DFT results

Crystal	Space group	Case	Functional	Remark	Result	observed
ScFeB4	Pbam	-	DFT (r2SCAN)	-	crystallographic density Dx 4.66 g/cm³; decomposition energy ΔEd (compound minus competing phases) -21 meV atom⁻¹; cohesive energy of the solid 6.20 eV atom⁻¹; density of states at the Fermi level 0.25 per eV per atom	-
BPbSc3	No. 221	-	DFT (r2SCAN)	-	shear modulus G 72 GPa; modulus of elasticity in tension 168 GPa	-
SrTa2O6	Pnma	-	r2SCAN+rVV10	-	mean atomic volume 13.0 Å^3/atom	volume 13.12 Å³/atom (diffraction)
CaNp2O8Sr	No. 12	-	DFT (r2SCAN)	-	formation enthalpy -3.22 eV atom⁻¹	-
PtBr4	P2/c	-	r2SCAN+rVV10	-	formation enthalpy -0.31 eV atom⁻¹	PtBr4 (Pbca): formation enthalpy -156.5 kJ/mol (298 K)
CaPd2Si2	No. 139	-	DFT (r2SCAN)	-	mean atomic volume 17.4 Å^3/atom	-
Rb2HfF6	P-3m1	-	PBE0	-	calculated band-gap energy 10.07 eV	-
BRh3Sc	No. 8	non-spin-polarized	DFT (r2SCAN)	-	formation enthalpy -0.75 eV atom⁻¹	-
Bi2CdMnO6	No. 146	-	r2SCAN+rVV10	-	formation enthalpy -1.50 eV atom⁻¹	-
Ba2GdO6W	No. 12	-	r2SCAN+U	-	calculated band-gap energy 0.97 eV	-
potassium perrhenate (KReO4)	No. 121	-	hybrid DFT (HSE06)	-	calculated lowest direct bandgap 5.69 eV	-
copper(II) chloride (CuCl2)	No. 122	-	DFT (r2SCAN)	-	mean atomic volume 24.8 Å^3/atom	CuCl2 (C2/m): volume 21.92 Å³/atom (diffraction)
SbCH3Cl2	No. 11	-	r2SCAN+rVV10	-	calculated lowest direct bandgap 3.47 eV	-
Li10Pb3Zn7	No. 5	-	DFT (r2SCAN)	-	mean atomic volume 16.4 Å^3/atom	-
Th3P4-type titanium(IV) nitride	-	-	DFT (PBE)	-	calculated lowest direct bandgap 0.20 eV	-
cubic double perovskite CoO6SbSr2	-	non-spin-polarized	DFT (PBE)	-	formation enthalpy -1.87 eV atom⁻¹	-
Er2S5Zr	No. 62	-	DFT (r2SCAN)	4f levels left out	calculated lowest direct bandgap 1.59 eV	-
Cs2CrO3	C2/c	-	r2SCAN+U	the magnetic order is undecided	net magnetic moment μ 0.33 μ_B/atom	-
Rh5Te	P4/nmm	-	DFT (PBE)	-	crystallographic density Dx 9.93 g/cm³; decomposition energy ΔEd (compound minus competing phases) 24 meV atom⁻¹; cohesive energy of the solid 5.26 eV atom⁻¹; density of states at the Fermi level 0.89 per eV per atom	-
ClEuO4W	No. 2	-	DFT (r2SCAN)	the magnetic order is undecided	largest atom-resolved magnetic moment 5.99 Bohr magnetons; saturation magnetization 0.54 T; E(lowest non-FM order) − E(FM) 0.0 meV per magnetic atom	-
As2BaPt2Sr	No. 194	-	DFT (r2SCAN)	-	formation enthalpy -1.14 eV atom⁻¹	-
Fe4Ir8Mn	No. 8	-	DFT (r2SCAN)	-	mean atomic volume 13.6 Å^3/atom	-
Al5LiPt3Sn	No. 156	-	DFT (r2SCAN)	-	net magnetic moment μ 0.00 μ_B/atom	-
InAlTe2	I4/mcm	-	HSEsol	-	calculated band-gap energy 0.07 eV	-
SrMnO2	P63mc	-	DFT (r2SCAN)	-	formation enthalpy -2.32 eV atom⁻¹	-
FeCl3	Pnma	-	r2SCAN+rVV10	-	largest atom-resolved magnetic moment 3.78 Bohr magnetons; saturation magnetization 0.00 T; E(lowest non-FM order) − E(FM) -15 meV per magnetic atom	FeCl3 (rhombohedral): ordered moment 4.3 μB (for Fe, neutron diffraction)
FeO5RbS	No. 29	-	DFT (r2SCAN)	-	crystallographic density Dx 3.04 g/cm³; decomposition energy ΔEd (compound minus competing phases) 41 meV atom⁻¹; cohesive energy of the solid 4.58 eV atom⁻¹	-
Rh2HfSi	P63/mmc	-	DFT (PBE)	-	formation enthalpy -0.89 eV atom⁻¹	-
Fe2GaO4	No. 227	-	DFT (r2SCAN)	-	largest atom-resolved magnetic moment 3.75 Bohr magnetons; saturation magnetization 1.43 T; Fermi-level spin polarization magnitude 100 %; E(lowest non-FM order) − E(FM) 13 meV per magnetic atom	saturation moment per atom 0.667 μB (spinel, slowly cooled)
AsLiYb	No. 62	-	r2SCAN+rVV10	-	formation enthalpy -1.21 eV atom⁻¹	-
CoPd	No. 62	-	DFT (PBE)	-	crystallographic density Dx 10.29 g/cm³; decomposition energy ΔEd (compound minus competing phases) 61 meV atom⁻¹; cohesive energy of the solid 4.31 eV atom⁻¹; density of states at the Fermi level 1.11 per eV per atom	-
CClTa	No. 59	non-spin-polarized	r2SCAN+rVV10	-	crystallographic density Dx 6.92 g/cm³; cohesive energy of the solid 6.58 eV atom⁻¹; density of states at the Fermi level 0.001 per eV per atom	-